Calculated properties

CdBe2Se3 (space group Fdd2); r2SCAN+rVV10; modulus of rigidity (G): 35 GPa; tensile modulus: 90 GPa
ZrPtSn (space group P-62m); r2SCAN; ρ: 11.24 g/cc; signed distance to the hull of all other phases (positive above): 266 meV per atom; E_coh: 5.74 eV/atom; Fermi-level density of states: 0.24 per eV per atom
Sr4GeBr4 (space group C2/m); r2SCAN; modulus of rigidity (G): 10 GPa; tensile modulus: 25 GPa
anti-K2NiF4-type Ca4Bi2O; r2SCAN+rVV10; cell volume per atom: 26.1 Å³/atom
Ca2PF (space group Pmmn); r2SCAN; cell volume per atom: 21.2 Å³/atom
TiVGeC (space group P63mc); r2SCAN; cell volume per atom: 12.5 Å³/atom
sarcopside-type Ni3(PO4)2; r2SCAN+U; ρ: 4.38 g/cc; signed distance to the hull of all other phases (positive above): -31 meV per atom
skutterudite LaRu4P12; r2SCAN+DMFT at 600 K with a fixed double counting, paramagnetic; DMFT spectral gap in the paramagnetic state: 0.0 eV; DFT+DMFT mass enhancement factor: 1.02; DMFT instantaneous local magnetic moment: 1.35 Bohr magnetons [experiment: band gap 0 eV (filled skutterudite, a metal, no gap)]
Mg2SiSe4 (space group Pnma); diffusion Monte Carlo on cohesion (with LDA's fixed nodes); atomisation energy per atom calculated with diffusion QMC: 3.68 eV/atom
CaNiSi2O6 (space group C2/c); derived from the RPA on the spins' coupling (on r2SCAN+U's orbitals) (remark: too small to rank the orders); RPA stabilisation of the most favourable antiparallel state with respect to the ferromagnet: 1 meV per magnetic atom
TiSn2O6 (space group P42/mnm); r2SCAN; ρ: 6.09 g/cc; signed distance to the hull of all other phases (positive above): 33 meV per atom; E_coh: 5.43 eV/atom
Y3IrO (space group Cmcm); r2SCAN; E_form: -1.68 eV/atom
Ba3Nb2O2(PO4)4(010) (space group P-1); r2SCAN+rVV10 (remark: perhaps lowered by a distortion); E_surf: 0.70 J/m2
Dy3AsS2 (space group Immm); r2SCAN; modulus of rigidity (G): 57 GPa; tensile modulus: 143 GPa
Y2Zr8O19 (space group P-4m2); HSE06; calculated smallest direct gap: 3.84 eV; calculated E_g (with SOC): 3.67 eV [experiment: Zr0.8Y0.2O1.9 (alloy, Fm-3m): optical gap 6.0 eV (direct allowed transition fit; aerosol-assisted CVD film, Tauc plot)]
Fe4Zn (space group Fmmm); r2SCAN (remark: the magnetic order is undecided); net spin moment: 2.11 μB/atom
Be2SeS (space group R3m); r2SCAN; ρ: 3.39 g/cc; signed distance to the hull of all other phases (positive above): 19 meV per atom; E_coh: 4.33 eV/atom
NaP4N7(201) (space group C2/c); r2SCAN (remark: perhaps lowered by a distortion); E_surf: 1.60 J/m2
Mn2CoGa (space group Fm-3m); r2SCAN; cell volume per atom: 13.0 Å³/atom
Cd8Te7S (space group F-43m), temperature: 300; HSE06; HSE06 κ_ph(300 K) along the crystallographic c axis from the Peierls–Boltzmann equation: 4.48 W m⁻¹ K⁻¹
BaMg2O3 (space group C2/m); r2SCAN; E_form: -2.69 eV/atom
wolframite-type InTaO4; r2SCAN; cell volume per atom: 12.1 Å³/atom [experiment: volume 11.98 Å³/atom (diffraction)]
SrAl2Se4 (space group Cccm); r2SCAN; calculated band-gap energy: 3.69 eV
MgCdS2 (space group P-4m2); r2SCAN+rVV10; modulus of rigidity (G): 18 GPa; tensile modulus: 50 GPa
Sr2Bi2S5 (space group Pnma); rev-vdW-DF2; ρ: 5.33 g/cc; signed distance to the hull of all other phases (positive above): 25 meV per atom
AuInTe2 (space group I-42d); r2SCAN+rVV10; E_form: -0.24 eV/atom
ScPd2Ga (space group Fm-3m); r2SCAN+rVV10; modulus of rigidity (G): 38 GPa; tensile modulus: 106 GPa
CuP2(11-2) (space group P21/c); r2SCAN; E_surf: 0.76 J/m2
Mn2VGa (space group Fm-3m), double counting: fixed, bands: pbesol, kelvin: 600; PBEsol+DMFT at 600 K with a fixed double counting, paramagnetic; DMFT spectral gap in the paramagnetic state: 0.0 eV; DFT+DMFT mass enhancement factor: 3.26; γ_DMFT per f.u.: 44.9 mJ/(mol K²); DMFT persistent local moment: 1.69 Bohr magnetons; largest instantaneous local magnetic moment along one axis from DMFT: 2.61 Bohr magnetons
β-Y2Si2O7 (space group C2/m); the RPA on the volume (on r2SCAN's orbitals); RPA equilibrium volume: 13.02 Å³/atom [experiment: volume 12.91 Å³/atom (100 K, diffraction)]
rock salt LiBr (space group Fm-3m); r2SCAN; modulus of rigidity (G): 19 GPa; tensile modulus: 46 GPa [experiment: shear modulus 15.06 GPa (rock salt, 295 K, Hill average of single-crystal elastic constants, ultrasonic pulse), Young's modulus 37.67 GPa (NaCl structure, polycrystal, 298 K, Voigt-Reuss-Hill average of single-crystal constants, from single-crystal elastic constants)]
Li5Ni2Fe5O12 (space group C2); r2SCAN+U; E_form: -1.81 eV/atom